crystal  space group  system  lab value  theory  remark  result
Ac2SH4  R-3m  -  -  SevenNet-0 (machine-learned potential)  -  shear modulus (Hill average) 17.94 GPa; Young's modulus (Hill average) 49.72 GPa; elastic constant C11 119.6 GPa; elastic constant C12 65.79 GPa; elastic constant C13 41.19 GPa; elastic constant C33 120.7 GPa
Re2SSe3  P3m1  -  -  r²SCAN+D3(BJ)  -  density 8.840 g/cm³; mean distance to the nearest neighbour 2.467 Å; lattice constant a 3.361 Å; lattice constant c 12.31 Å; mean distance from the Re site to its 6 nearest neighbours 2.478 Å
manganese carbide (Mn5C2)  C2/c  -  -  r²SCAN  -  density of states within about 0.4 eV of the Fermi level 1.085 states/eV per atom
CdZn4Se3Te2  Cm  -  -  r²SCAN  -  elastic Debye temperature 235.5 K
intermetallic MgIrSn2  Cmcm  -3% uniaxial strain along [001]  -  GGA-PBEsol  -  volume 20 Å³ per atom
TaMoAsP  Imm2  +0.75% uniaxial strain along [100]  -  r²SCAN  -  longest distance from Ta to its first shell of neighbours 2.622 Å; mean transverse strain -0.215 %
HgCoC4N4Se4  I-4  -  -  HSE  doubtful: it includes the strain energy of another functional's geometry  energy of formation 0.2 eV per atom
osmium thallium bromide (OsTlBr6)  R-3m  -  -  HSE  -  net moment 0.0 μB per atom
BaAu5  P6/mmm  -  a = 5.69, c = 4.542 Å (diffraction)  r²SCAN  -  density 13.35 g/cm³; mean distance to the nearest neighbour 2.894 Å; lattice constant a 4.673 Å; lattice constant c 7.381 Å; mean distance from the Au site to its first shell of neighbours 2.935 Å
HfZrSn2O8  P422  -  -  PET-OMat-S (machine-learned potential)  without LO-TO splitting  top optical phonon 703 cm⁻¹
sodium zinc bromide (Na2ZnBr4)  Cmmm  -  -  HSE  -  lattice constant a 8.619 Å; lattice constant b 11.72 Å; lattice constant c 3.971 Å; density 3.567 g/cm³; mean distance to the nearest neighbour 2.733 Å; shortest distance from Br to its first shell of neighbours 2.622 Å
uranium palladium antimonide (UPdSb2)  P4/nmm  +2% biaxial strain in the (001) plane  -  GGA-PBEsol  -  volume 22 Å³ per atom
InB3N2P2  Pmm2  +1.5% biaxial strain in the (010) plane  -  AK13  -  reflectance at 589 nm 28.69 %; refractive index at 589 nm 2.772; extinction coefficient at 589 nm 1.149; refractive index at 193 nm 2.657; extinction coefficient at 193 nm 0.656
BaAs  P63/mmc  -  -  vdW-DF-C09  -  volume 35 Å³ per atom
titanium vanadium oxide (TiVO4)  Pmc2_1  -  -  GGA-PBEsol  without LO-TO splitting  top optical phonon 762 cm⁻¹
lanthanum lutetium oxide (LaLuO3)  P3m1  -  LaLuO3 (Pnma): optical gap 5.6 eV (at an unstated temperature, on a single crystal)  mBJ  -  calculated smallest direct gap 4.916 eV
intermetallic Mn2Au3  I4/mmm  +2% biaxial strain in the (001) plane  -  rSCAN  -  density of states within about 0.2 eV of the Fermi level 0.358 states/eV per atom; spin polarisation near the Fermi level -20.10 %; largest spin moment on one atom 4.150 μB
CoAsS  P213  -  CoAsS (cobaltite, Pca21): band gap 0.6 eV (298 K)  r²SCAN  -  calculated band gap 1.1 eV
Si3GeC4  Cm  Cm order with 38% unlike pairs  -  HSE  -  calculated band gap 3.1 eV
Ge2O3  R-3  -  -  HSE  -  calculated smallest direct gap 4.497 eV
cadmium zinc telluride (Cd5Zn2Te7)  R3m  -  -  MACE-MPA-0 (machine-learned potential)  -  bulk modulus 36 GPa
Si3C2Ge  Cm  -  -  SevenNet-l3i5 (machine-learned potential)  -  shear modulus (Hill average) 53.80 GPa; Young's modulus (Hill average) 139.2 GPa; Poisson's ratio (Hill average) 0.294; Vickers hardness (empirical estimate) 8.123 GPa; longitudinal speed of sound in a polycrystal 7.088 km/s; transverse speed of sound in a polycrystal 3.828 km/s
C14H4Br6N4  P-1  -  -  rVV10  -  shear modulus (Hill average) 7.78 GPa; Young's modulus (Hill average) 20.18 GPa; Poisson's ratio (Hill average) 0.297
intermetallic Ni3Fe2Co  Amm2  -  -  GGA-PBEsol  -  volume 11 Å³ per atom
CuGaC4N4  P-43m  -  -  LAK  -  volume 20 Å³ per atom
C20H28Se4  P-1  -  -  rVV10  -  volume 10 Å³ per atom
Al8P5As3  Amm2  on the lattice of Al8P5Sb3  -  DD-r²SCANH  -  calculated band gap 2.5 eV
intermetallic ScTa6Nb2  P-3m1  -1% uniaxial strain along [11-20]  -  r²SCAN  -  volume 19 Å³ per atom
zincblende CdS  F-43m  -  CdS (P63mc): hole mass 0.8 m_e (density-of-states)  r²SCAN  -  hole mass (harmonic mean over directions) 0.351 m_e
vanadium cobalt germanide (VCoGe)  F-43m  -  -  r²SCAN  -  volume 14 Å³ per atom
Ga2TeS  R3m  -1% uniaxial strain along [1-100]  -  HSE06+D3  -  mean electron mass 0.20 electron masses
magnesium zinc selenide (MgZn5Se6)  P3m1  -  -  GGA-PBEsol  -  bulk modulus 62 GPa